{"formula": "Zr₄C₂SiSn", "sg": "P6̄m2", "xc": "LDA", "density of electronic states g(E) within roughly 0.4 eV on either side of the Fermi level [states/eV per atom]": 0.368}
{"formula": "Pb₄Sn₂S₃Se₃", "sg": "P1", "xc": "HISS", "computed largest eigenvalue gap in the neighborhood of the Fermi level [eV]": 0.740, "computed energy of the lowest unoccupied state relative to the highest occupied state [eV]": 0.740}
{"formula": "WAlO₄", "sg": "C2/m", "case": "Pb_{Al}, sublattice concentration 1/6", "xc": "optB88-vdW", "cell spin magnetic moment [μ_B]": 1, "largest atomic spin magnetic moment [μ_B]": 0.805}
{"formula": "MgZnGa₄O₈", "sg": "R3m", "case": "V_{O}× (next to 4 Ga), supercell size: 28 atoms", "xc": "B1WC", "computed largest eigenvalue gap in the neighborhood of the Fermi level [eV]": 1.679, "computed energy of the lowest unoccupied state relative to the highest occupied state [eV]": 1.679, "experiment": "undoped MgZnGa4O8 (alloy, Fd-3m): band gap 4.75 eV (optical absorption)"}
{"formula": "IrBiSe", "sg": "P2₁/c", "case": "(010) surface plane, 9.5 Å thick", "xc": "r2SCAN", "density of electronic states g(E) within roughly 0.2 eV on either side of the Fermi level [states/eV per atom]": 0.597}
{"formula": "K2BaMnV2O8", "sg": "P-3m1", "xc": "mBEEF", "largest atomic spin magnetic moment [μ_B]": 4.484}
{"formula": "PdNiGe₂", "sg": "P2₁/m", "xc": "r2SCAN", "smallest interatomic separation [angstrom]": 2.329}
{"formula": "NaTi2Cl6", "sg": "P-31m", "case": "neutral Ti vacancy, 27-atom cell", "xc": "r2SCAN", "cell spin magnetic moment [μ_B]": 5, "largest atomic spin magnetic moment [μ_B]": 1.076}
{"formula": "MgSnZn₂O₄", "sg": "Cm", "case": "(010) surface plane, 8.4 Å thick", "xc": "LDA", "remark": "doubtful: the cells may differ in a second way, such as a distortion that only some of them made, so their differences needn't come from the stated change", "computed lowest direct bandgap [eV]": 1.125}
{"formula": "In₂Ga₂AsSb₃", "sg": "Amm2", "case": "As_{Sb}× (site 1 of 2), 32-atom simulation cell, with respect to the elemental phases", "xc": "r2SCAN+SOC", "remark": "doubtful: it includes the strain energy of another functional's geometry", "defect formation energy [eV]": -0.31}
{"formula": "MgScNi", "case": "(001) slab, thickness t ≈ 8 Å (ordered-cell indices), In substitution at the outermost Mg sites", "xc": "MS-PBEl", "density of electronic states g(E) within roughly 0.2 eV on either side of the Fermi level [states/eV per atom]": 0.588}
{"formula": "Pt₃Se₄Te₂", "case": "vanadium-for-Pt substitution (next to 3 Se and 3 Te) in a sheet, sublattice concentration 1/9", "xc": "HSE06", "remark": "doubtful", "ionization potential (IP) [eV]": 5.17}
{"formula": "V₂MoMn", "sg": "Pmma", "xc": "PBEsol", "elastic-constant Debye temperature TD [K]": 506.7}
{"formula": "RbPtO₆I", "sg": "P312", "case": "(112̄0) surface plane, 7.8 Å thick", "xc": "HSE06", "computed lowest direct bandgap [eV]": 2.152}
{"formula": "CaCdPH", "sg": "P63mc", "case": "(11-20) surface, 4.2 Å film", "xc": "r2SCAN", "electron affinity [eV]": 2.47}
{"formula": "La₈P₃NS₃", "sg": "R3̄m", "case": "Te_{P}, sublattice concentration 1/6", "xc": "HSE06", "remark": "doubtful: it includes the strain energy of another functional's geometry", "substitution energy [eV]": 0.45}
{"formula": "ZrCoSi", "sg": "P2₁/m", "case": "(010) surface plane, 5.7 Å thick", "xc": "r2SCAN", "density of electronic states g(E) within roughly 0.2 eV on either side of the Fermi level [states/eV per atom]": 0.822}
{"formula": "Cd3HgZnS5", "sg": "R3m", "case": "(11-20) surface, 6.1 Å film", "xc": "r2SCAN+D3(BJ)-ATM", "computed lowest direct bandgap [eV]": 1.952}
{"formula": "In₂Ga₃AsSb₄", "sg": "Imm2", "xc": "HSE06", "computed lowest direct bandgap [eV]": 0.342}
{"formula": "Ti₂Ge", "sg": "I4/mcm", "xc": "PBEsol", "computed band gap [eV]": 0.00}
{"formula": "Ni₂Cu₄Al₉", "sg": "P3̄m1", "case": "Cd_{Cu} (next to 8 Al and 3 Ni), sublattice concentration 1/12", "xc": "HSE06", "density of electronic states g(E) within roughly 0.4 eV on either side of the Fermi level [states/eV per atom]": 0.190}
{"formula": "CdZn4S2Se3", "sg": "R3m", "case": "(11-20) surface, 7.9 Å film", "xc": "HSE06", "computed band gap [eV]": 2.91}
{"formula": "IrCo₆Pt", "sg": "Pmmm", "case": "V_{Co}× (site 3 of 3), supercell size: 32 atoms", "xc": "PBEsol", "density of electronic states g(E) within roughly 0.4 eV on either side of the Fermi level [states/eV per atom]": 1.263, "electron spin polarization in an energy window around EF [%]": -39.61, "cell spin magnetic moment [μ_B]": 40.78, "largest atomic spin magnetic moment [μ_B]": 1.805}
{"formula": "K₃AuSn₄", "sg": "Pmmn", "case": "V_{Au}×, supercell size: 32 atoms", "xc": "HSE06", "computed largest eigenvalue gap in the neighborhood of the Fermi level [eV]": 0.319, "computed energy of the lowest unoccupied state relative to the highest occupied state [eV]": 0.000}